Computed values

Mo2SeS3, sheet / Stillinger-Weber (force field) / lowest optical phonon at the zone centre (negative if imaginary): 135.7 cm⁻¹
Rb3FeSn2O7 in C2/c, #15 / PBE+U / lattice constant a: 9.795 Å / lattice constant b: 17.79 Å / lattice constant c: 8.163 Å / β of the conventional cell: 126.8 °
willemite-II Si3N4 / PET-OMAD-S (machine-learned potential) / lowest optical phonon at the zone centre (negative if imaginary): 266.1 cm⁻¹
Li6Hf2O7 in C2/c, #15, under biaxial strain of +3% in the (001) plane / PET-OMat-S (machine-learned potential) / volume: 10.9 Å³ per atom
Ge3CO8 in C2, #5 / SevenNet-0+D3(BJ) (machine-learned potential) / shear modulus (Hill average): 28.55 GPa / Young's modulus (Hill average): 66.89 GPa
Hf2SnGeO8 in Cmmm, #65, under biaxial strain of -0.5% in the (001) plane / DFT (PBE) / hole mass (harmonic mean over directions): 1.751 m_e
KTlCl2 in P-3m1, #164, cell parameters taken from KTlBr2 / DFT (PBEsol) (remark: doubtful) / hole mass (harmonic mean over directions): 1.598 m_e
AgAu3O2 in R-3m, #166 / PBE+U+D3(BJ) / lowest optical phonon at the zone centre (negative if imaginary): 57.11 cm⁻¹
ZnHgSTe in Pmm2, +3% shear strain between [100] and [001] / Stillinger-Weber (force field) / energy relative to the unstrained cell: 2.057 meV/atom / shear stress: 0.831 GPa
LiYNCl in R3m, #160 / HSE06@PBE / calculated smallest direct gap: 4.777 eV
TiSi3O8 in C2/m, #12, cell parameters taken from GeSi3O8 / DFT (PBE) / hole mass (harmonic mean over directions): 1.477 m_e
InPO4 in Cmmm / MACE-MPA-0 (machine-learned potential) / volume: 10.3 Å³ per atom [experiment: InPO4 (Cmcm): volume = 11.75 Å³/atom (diffraction)]
ordered W0.75Mo0.25O3 in Pmm2, #25 / DFT (PBEsol) / formation energy: -2.14 eV per atom
hcp Pt / DFT (PBE) / volume: 15.7 Å³ per atom [experiment: Pt (Fm-3m): volume = 15.08 Å³/atom (diffraction)]
Pb2Se2VO8Cl in P21, #4, external pressure of 4 GPa / DFT (PBEsol) / volume: 14.4 Å³ per atom [experiment: Pb2Se2VO8Cl (P21) at ambient pressure: volume = 15.75 Å³/atom (293 K, diffraction)]
NbMoSe4, sheet, -0.8% biaxial strain in its plane / DFT (r2SCAN) / density of states within about 0.2 eV of the Fermi level: 0.616 states/eV per atom
Mn6RuPtN2 in P4/mmm, #123 / DFT-LDA (remark: doubtful) / density of states within about 0.2 eV of the Fermi level: 0.891 states/eV per atom / spin polarisation near the Fermi level: 18.81 % / largest spin moment on one atom: 2.713 μB
BeZn2S2Se in P3m1, #156 / PET-OMAD-S (machine-learned potential) / lowest optical phonon at the zone centre (negative if imaginary): 54.78 cm⁻¹
Al4AsN3 in P-43m, #215 / DFT-LDA / lowest optical phonon at the zone centre (negative if imaginary): 194.8 cm⁻¹
Ba3Cd2As4 in C2/m, #12, uniaxial strain ε = -3.6% along [010] / DFT (PBE) / energy relative to the unstrained cell: 7.555 meV/atom / uniaxial stress, positive in tension: -2.136 GPa
Nd2PdO4 in I4/mmm, #139, cell parameters taken from Nd2CuO4 / DFT (PBEsol) / calculated band gap: 0.00 eV
purple plague (AuAl2), uniaxial strain ε = +0.5% along [111] / DFT (PBEsol) (remark: without LO-TO splitting) / highest zone-center phonon frequency: 264 cm⁻¹
MgCr6Al2GaAs3 in P-6m2, #187 / PET-OMAD-S (machine-learned potential) / volume: 13.7 Å³ per atom
HfZr2SiO8 in I-4, #82 / DFT (PBEsol) / density: 6.781 g/cm³ / mean distance to the nearest neighbour: 1.882 Å / lattice constant a: 4.940 Å / lattice constant c: 10.38 Å / mean distance from the Si site to its 4 nearest neighbours: 1.673 Å
HfZrN in Cmmm, #65, uniaxial strain ε = +2% along [010] / WC / density of states within about 0.2 eV of the Fermi level: 0.477 states/eV per atom
PtSi2C2Sn in Imm2, #44, uniaxial strain ε = +2% along [100] / DFT (PBE) / calculated band gap: 0.00 eV
Bi2RuAlO6 in Pmm2, #25 / PET-OMat-S (machine-learned potential) (remark: without LO-TO splitting) / highest zone-center phonon frequency: 659 cm⁻¹
hcp Al in P63/mmc, #194, under biaxial strain of -0.5% in the (0001) plane / rVV10 / density of states within about 0.2 eV of the Fermi level: 0.424 states/eV per atom / mean Fermi velocity: 14.79 10⁵ m/s / energy relative to the unstrained cell: 0.359 meV/atom / mean in-plane stress, positive in tension: -0.545 GPa
Ti2V2WMo in C2/m, #12 / DFT (PBE) / volume: 16.0 Å³ per atom
ZrMoN2 in P-3m1, #164 / DFT (PBEsol) / lattice constant a: 2.935 Å / lattice constant c: 5.804 Å / density: 8.254 g/cm³ / mean distance to the nearest neighbour: 2.205 Å / shortest distance from N to its first shell of neighbours: 2.178 Å / longest distance from N to its first shell of neighbours: 2.285 Å
Au4InAg in R3 / DFT (PBEsol) / volume: 17.4 Å³ per atom
Bi3SbTe6 in Pm, #6, uniaxial strain ε = +2.4% along [100] / hybrid DFT (HSE06) / calculated smallest direct gap: 0.598 eV